Nb₃Ru₆In₂Ga (space group Immm, no. 71); PBEsol; formation enthalpy -0.33 eV atom⁻¹
LiCa₂AsO (space group P4/mmm, no. 123); PBEsol on HSE06 bands + spin-orbit coupling; one-third of the trace of the electron mobility tensor at 300 K 145.5 cm2/V·s; basal-plane electron mobility at 300 K 123.0 cm2/V·s; μe,∥c (300 K) 190.6 cm2/V·s; μp at 300 K (isotropic average) 139.6 cm2/V·s; hole mobility perpendicular to the c axis at 300 K 63.59 cm2/V·s; mobility of holes in the c direction at 300 K 291.5 cm2/V·s
Na₃TeF (space group Pm-3m, no. 221), +3.6% uniaxial strain along [111]; LDA; average volume per atom 19.5 A^3/atom
GaAlIn₂As₄ (space group P2/m, no. 10); LDA; N(E) within ~0.4 eV of EF 0.403 states/eV per atom
AgCdBi (space group C2/m, no. 12), on the lattice of AgZnBi; MACE-MPA-0 (machine-learned potential); lowest optical phonon frequency at Γ (imaginary shown as negative) 39.54 cm⁻¹
CsKIn2O2 (space group Cm), +2.4% shear strain between [001] and [010]; PBEsol (remark: without LO-TO splitting); highest phonon wavenumber at q = 0 (without LO–TO splitting) 378 cm⁻¹
Pd₇Zn (space group Fm-3m, no. 225); PET-MAD-S 1.6 (machine-learned potential); average volume per atom 14.7 A^3/atom
CdHg₂ZnTe₂S₂ (space group Amm2, no. 38); Stillinger-Weber (force field); Hill shear modulus 22.17 GPa; E_VRH 59.23 GPa; maximum phonon frequency at Γ (simulation cell) 406.1 cm⁻¹; enthalpy of mixing ΔH_mix from the Amm2 end members CdHg₂ZnTe₄ and CdHg₂ZnS₄ 26.33 meV per atom; Poisson's ratio from the Hill-averaged bulk and shear moduli 0.336; vL (polycrystal) 3.645 km s⁻¹
CsCl-type LaAg; MACE-MPA-0 (machine-learned potential); average volume per atom 28.1 A^3/atom; vs measured: volume 26.58 Å³/atom (diffraction)
InAu2ZnGa (space group P3m1); RPA@r2SCAN (remark: doubtful: it includes the strain energy of another functional's geometry); formation enthalpy -0.14 eV atom⁻¹
NaSbSe₂ (space group R-3m, no. 166); PET-OMat-S (machine-learned potential) (remark: without LO-TO splitting); highest phonon wavenumber at q = 0 (without LO–TO splitting) 181 cm⁻¹
TaRu₂Cu (space group Fm-3m, no. 225); PBEsol+DMFT; largest screened d-shell local moment in the paramagnetic phase 0.147 Bohr magnetons; highest instantaneous on-site magnetic moment of the d electrons 1.492 Bohr magnetons; mass enhancement m*/m 1.131
Ba2AuSb (space group Fm-3m); GW (G0W0@r2SCAN); calculated direct band gap 1.526 eV
ZrHfNiSi₃ (space group Amm2, no. 38); PET-OMat-S (machine-learned potential); formation enthalpy -0.52 eV atom⁻¹
Ag₂CaPbBr₆ (space group R3, no. 146), on the lattice of Na2CaPbBr6; HSE06; average nearest-neighbor distance 2.859 Å; mean bond length between the Ag site and its 6 nearest neighbours 3.002 Å
ZnAl2B6 (space group P6/mmm); TM; formation enthalpy 0.00 eV atom⁻¹
Al3PSb2 (space group P3m1), on the lattice of Ga3PSb2; r2SCAN; average nearest-neighbor distance 2.507 Å; mean bond length between the Al site and its 4 nearest neighbours 2.565 Å
ordered Sn₀.₂₅Ge₀.₇₅ (space group R-3m, no. 166); HSE06; N(E) within ~0.2 eV of EF 0.025 states/eV per atom
SiO2 (space group C2221), +1.5% uniaxial strain along [001]; r2SCAN; longest O–X distance (X = first-shell neighbor) 1.613 Å; ⟨ε⊥⟩ 0.021 %
Sr₂Pd₃O₅ (space group Cmmm, no. 65); PET-OMat-S (machine-learned potential); lowest optical phonon frequency at Γ (imaginary shown as negative) -154.4 cm⁻¹
Mn₂P (space group I4/mcm, no. 140); PBEsol; average volume per atom 10.5 A^3/atom; vs measured: Mn2P (P-62m): volume 12.26 Å³/atom (diffraction)
MnGa₄ (space group Im-3m, no. 229), +2% biaxial strain in the (111) plane, other dimensions held; HSE06; N(E) within ~0.4 eV of EF 0.265 states/eV per atom; maximum atom-resolved spin moment 3.173 Bohr magnetons; elastic strain energy 7.299 meV per atom; average in-plane stress (σxx + σyy)/2 (tensile > 0) 3.083 GPa; vs measured: MnGa4 (Im-3m): ordered moment 0.8 μB (for Mn, at 1.5 K, by neutron powder diffraction, on a polycrystal)
Ag2CdGeS3Se (space group Cm); HSE12s; conduction-band effective mass 0.17 m0
rutile RuO₂, +1.5% biaxial strain in the (110) plane; SevenNet-l3i5 (machine-learned potential); lowest optical phonon frequency at Γ (imaginary shown as negative) 133.5 cm⁻¹
Cs₂SICl₃Br₂ (space group Fmm2, no. 42); PBEsol (remark: without LO-TO splitting); highest phonon wavenumber at q = 0 (without LO–TO splitting) 321 cm⁻¹
Ga₂NAs (space group P3m1, no. 156), +0.5% biaxial strain in the (0001) plane; PBEsol; c-axis resistivity–mean free path product 83.95 10⁻¹⁶ Ω m²; elastic strain energy 0.489 meV per atom; average in-plane stress (σxx + σyy)/2 (tensile > 0) 0.961 GPa
Ba₂Sc₂Si₂O (space group I4/mmm, no. 139); SevenNet-l3i5 (machine-learned potential); formation enthalpy -1.23 eV atom⁻¹
CsP₃ (space group I4/mcm, no. 140); PBEsol (remark: without LO-TO splitting); highest phonon wavenumber at q = 0 (without LO–TO splitting) 788 cm⁻¹
Pb₂Cl₅F (space group I4mm, no. 107); PBEsol; conduction-band effective mass 0.36 m0
ScCd₂ (space group P6/mmm, no. 191); RPA@r2SCAN (remark: doubtful: it includes the strain energy of another functional's geometry); formation enthalpy -0.25 eV atom⁻¹
Ru₂Pt (space group I4/mmm, no. 139); r2SCAN; formation enthalpy -0.02 eV atom⁻¹
Cs₂NaLi₃F₆ (space group C2, no. 5); r2SCAN; one-third of the trace of the high-frequency dielectric tensor 2.217; polarization-averaged long-wavelength refractive index 1.489